Computed values

Hf4Zr2SiGeO16 (P-4m2) by DFT-PBEsol => effective mass of electrons 0.53 m_e
La4Zr3O12 (R-3), under biaxial strain of +0.5% in the (0001) plane by DFT-PBEsol => effective mass of electrons 1.75 m_e
rock-salt AgCl (Fm-3m), +0.75% uniaxial strain along [110] by DFT (LDA) => effective mass of electrons 0.25 m_e [experiment: unstrained AgCl (Fm-3m): electron mass 0.302 m_e]
CdZnSi2O6 (R3) by DFT-PBEsol => effective mass of electrons 0.32 m_e
NaLiY2S4 (Cm) by DFT-r2SCAN => effective mass of electrons 0.51 m_e
Na5LiF6 (P-3m1) by PW91 => effective mass of electrons 0.61 m_e
Mo2S3Se (P21/m) by GFN1-xTB (tight binding) (remark: doubtful: it relaxed to a cell whose proportions differ from the given one's by over 8%) => effective mass of electrons 0.85 m_e
α-Sr3P2O8 (R-3m) by LAK => effective mass of electrons 0.46 m_e
GaInAl2N4 (P4/mmm), 8 GPa by AM05 => effective mass of electrons 0.27 m_e
YInN2 (P21/m) by DFT-PBEsol => effective mass of electrons 0.13 m_e
HfZrSe4 (Pmmn) by DFT-PBE => effective mass of electrons 0.49 m_e
NaCuNb2O6 (R3) by DFT-PBEsol (remark: doubtful) => effective mass of electrons 1.32 m_e
Sn2ZrTiO6 (P4mm) by DFT-PBE => effective mass of electrons 0.35 m_e
Mg3SSe2 (P3m1) by GLLB-SC => effective mass of electrons 0.26 m_e
GeSiN2O (Cm) by DFT-PBE => effective mass of electrons 0.45 m_e
Ca2AuN (Fm-3m) by LAK => effective mass of electrons 0.19 m_e
CaAl2ZrO6 (P4/mmm), with the lattice vectors of SrAl2ZrO6 by DFT-PBEsol => effective mass of electrons 0.60 m_e
Hf2Zr3O10 (R-3m) by LAK => effective mass of electrons 1.08 m_e
La2ScAlO6 (P4/mmm), 8 GPa by DFT-PBE => effective mass of electrons 0.60 m_e
La3Ti2N3O4 (I-4m2), -4.5% biaxial strain in the (001) plane, other dimensions held by DFT-PBE => effective mass of electrons 0.38 m_e
Ruddlesden–Popper Li2SrNb2O7 (I4/mmm) by DFT-PBE => effective mass of electrons 0.42 m_e
grattarolaite (Fe3PO7) by DFT-PBE (remark: not the ground state; doubtful) => effective mass of electrons 2.66 m_e
InAl2PAs2 (I-4m2), 1 GPa by DFT-r2SCAN (remark: doubtful) => effective mass of electrons 0.33 m_e
LaLuSc2O6 (P-3m1) by DFT-r2SCAN => effective mass of electrons 0.92 m_e